Simulation summary

Crystal  Space group  Case  Functional  Remark  Result  experiment
VTaCSe2  -  Br incorporated on the Se sublattice (Br(Se)) (next to 3 Ta) in a sheet, 5.56% Br  HSE06  doubtful  E_vac − EF 4.69 eV  -
ordered Ge0.5Si4.5C  Pmm2  P incorporated on the Si sublattice (P(Si)) (site 2 of 9), 1 in 36  PBEsol  -  D(E) averaged from about 0.4 eV below to about 0.4 eV above EF 0.116 states/eV per atom  -
K2ScRuO6  Fm-3m  -  PBEsol+DMFT  -  maximum dynamically screened moment of a d shell in the paramagnetic state 0.358 μB; maximum equal-time d-shell moment 1.734 μB  -
LaPdGe2Si  I4mm  (100) slab, 4.4 Å film  HSE06  doubtful: it includes the strain energy of another functional's geometry  surface energy σ 0.92 J/m²  -
ordered Mg0.5Cd0.5Te  I-42d  -  r2SCAN+D3(BJ)+SOC  -  reciprocal of the direction-averaged inverse hole effective mass 0.308 mₑ  -
ordered Hf1.5Ti2.5CN2  P1  -  HSE06  -  D(E) averaged from about 0.4 eV below to about 0.4 eV above EF 0.264 states/eV per atom  -
Ni4Zn  -  (110)-oriented film, about 12 Å thick ({210} on the underlying cubic axes), with Pt for the outermost Ni  PBEsol  -  ⟨dNN⟩ 2.448 Å; thickness between the outermost atoms 11.09 Å; first-neighbor distance from a substitutional site to the film's host atoms 2.473 Å  -
TiO2-II  -  Re incorporated on the Ti sublattice (Re(Ti)), 1 in 8  r2SCAN+rVV10  -  ΔE_sub 5.79 eV  -
Mg3BN3  P4/mmm  -  r2SCAN  -  mean atomic volume 10.7 Å3/atom  Mg3BN3 (P63/mmc): volume = 12.46 Å³/atom (diffraction)
CuAs2Se  P3m1  -  LDA  -  bulk elastic modulus 64 GPa  -
La3Cu2Al3  P21/m  Pb incorporated on the Al sublattice (Pb(Al)) (9-fold site), 1 in 12  r2SCAN  -  a 4.674 Å; b-axis length 15.37 Å; unit-cell edge length c 5.753 Å; mean distance between the dopant and its 2 nearest neighbours 2.836 Å; change in average atomic volume 2.636 %  -
NbCo2Al3  P4/mmm  -  PBEsol  without LO-TO splitting  maximum zone-center phonon frequency (no LO-TO splitting) 394 1/cm  -
K3SeO4F  I4/mcm  Br incorporated on the F sublattice (Br(F)), 1 in 4  r2SCAN  -  ΔE_sub 2.32 eV  -
Nb4Mo5  P-3m1  Ta incorporated on the Nb sublattice (Ta(Nb)) (next to 8 Mo and 6 Nb), 1 in 16  PBEsol  -  D(E) averaged from about 0.4 eV below to about 0.4 eV above EF 0.556 states/eV per atom  -
WGeSi  Fmm2  As incorporated on the Si sublattice (As(Si)) (site 2 of 3), 1 in 12  r2SCAN  -  a 4.630 Å; b-axis length 4.630 Å; unit-cell edge length c 24.07 Å; mean distance between the dopant and its 10 nearest neighbours 2.702 Å; change in average atomic volume 0.677 %  -
Ti5Nb5Mo2  C2/m  vanadium incorporated on the Nb sublattice (next to 2 Mo, 4 Nb and 8 Ti), 20% V  r2SCAN  -  a 9.584 Å; b-axis length 4.571 Å; unit-cell edge length c 9.824 Å; mean distance between the dopant and its 14 nearest neighbours 2.972 Å; change in average atomic volume -2.381 %  -
Ti6BP2  P-62m  (10-10) slab, 16.9 Å film  r2SCAN  -  E_vac − EF 3.85 eV  -
Ti2Ru4PtAl3  Cm  Zn substituting for Al (next to 3 Al, 8 Ru and 3 Ti), 1 in 9  HSE06  -  D(E) averaged from about 0.4 eV below to about 0.4 eV above EF 0.301 states/eV per atom  -
ordered Ta0.75Nb0.25Mo  P4/mmm  Zr incorporated on the Ta sublattice (Zr(Ta)) (site 3 of 3), 1 in 12  PBEsol  -  D(E) averaged from about 0.4 eV below to about 0.4 eV above EF 0.732 states/eV per atom  -
Mg5Zn4Al4  P-1  neutral Zn-on-Mg antisite defect (Zn(Mg)) (4-fold site), 26-atom cell, from the pure elements  r2SCAN  -  formation energy 0.05 eV  -
Mn5Co  Cmmm  (100) slab, 7.0 Å film  SOGGA  doubtful  net spin moment 1.29 μB per atom  -
Ta2Ge  I4/mcm  (101) surface, 10.0 Å film  vdW-DF3-opt2  doubtful: it includes the strain energy of another functional's geometry  surface energy σ 2.30 J/m²  -
Pb4SnSe4Te  Cm  neutral Sn self-interstitial (Sn(i)), 30-atom cell, from the pure elements  r2SCAN  -  formation energy 2.70 eV  -
Mn2CuAs2O8  P-1  (001) surface, 12.3 Å film  HSE06  doubtful: it includes the strain energy of another functional's geometry  surface energy σ 0.33 J/m²  -
ordered In0.5Ga0.5Sb  I-42d  (110) slab, 13.4 Å film  WC  -  electron affinity (EA) 3.85 eV  -
cotunnite-type CaH2  Pnma  -  SCAN  doubtful: it includes the strain energy of another functional's geometry  formation enthalpy -0.68 eV atom⁻¹  formation enthalpy = -45.1 kcal/mol (orthorhombic, C29 type)
Ca4Al5NiO13  P1  far pair  mTASK  -  net magnetic moment of the simulation cell (spin only) 6 μB; maximum local spin moment 2.106 μB  -
TiNi3Zn2  P-3m1  -  BEEF-vdW  doubtful: it includes the strain energy of another functional's geometry  formation enthalpy -0.32 eV atom⁻¹  -
SrPt2CuSi2  P-3m1  (10-10) slab, 7.2 Å film  r2SCAN  -  D(E) averaged from about 0.2 eV below to about 0.2 eV above EF 0.481 states/eV per atom  -
SrTiF6  Fm-3m  (001) surface, 12.8 Å film  PET-MAD-S 1.6 (machine-learned potential)  -  surface energy σ 0.32 J/m²  -
TaCoNi  I4mm  -  PBEsol  -  lowest zone-center optical phonon frequency (negative if imaginary) 184.7 1/cm  -
L12 PdCu3  Pm-3m  Cr substituting for Pd, 1 in 8  PBEsol+DMFT  -  maximum dynamically screened moment of a d shell in the paramagnetic state 4.190 μB; maximum equal-time d-shell moment 4.286 μB  -